Calculated properties

Ga6P3As2Sb [Pmm2] | PBEsol | lowest zone-centre optic mode frequency (negative when imaginary) 46.83 cm-1
ClCs$_{4}$I$_{4}$Tl [I4] | optB88-vdW (remark: doubtful: it includes the strain energy of another functional's geometry) | enthalpy of mixing ΔH$_{mix}$ from the I4 end members Cs$_{4}$TlCl$_{5}$ and Cs$_{4}$TlI$_{5}$ 6.702 meV/atom
Sb$_{2}$Ta$_{3}$ [R-3m], using the Sc$_{3}$Sb$_{2}$ cell parameters | r2SCAN | density of states N(E) averaged over approximately E$_{F}$ ± 0.2 eV 0.668 states/eV per atom
AlAs$_{2}$In$_{3}$P$_{2}$ [Amm2], +1% [001] uniaxial strain | HSE06 (remark: without LO-TO splitting) | highest phonon wavenumber at q = 0 (without LO–TO splitting) 365 cm-1
GeIn$_{2}$Te [I-42d], (001) plane strained biaxially by +0.8% | SG4 (remark: without LO-TO splitting) | highest phonon wavenumber at q = 0 (without LO–TO splitting) 237 cm-1
zirconium disulphide (ZrS$_{2}$) [R-3m] | rVV10 (remark: without LO-TO splitting) | highest phonon wavenumber at q = 0 (without LO–TO splitting) 332 cm-1 [measured: ZrS2 (1T trigonal, P-3m1): highest zone-centre phonon 334 cm⁻¹ (300 K, micro-Raman spectroscopy)]
MoB [I41/amd], -0.8% biaxial strain in the (100) plane | OFR2 | volume 10.1 Å3/atom [measured: unstrained MoB (I41/amd): volume 10.23 Å³/atom (diffraction)]
Sr2InO3Cl [P4/nmm], on the lattice of Ba2InO3Cl | PBEsol (remark: without LO-TO splitting) | highest phonon wavenumber at q = 0 (without LO–TO splitting) 608 cm-1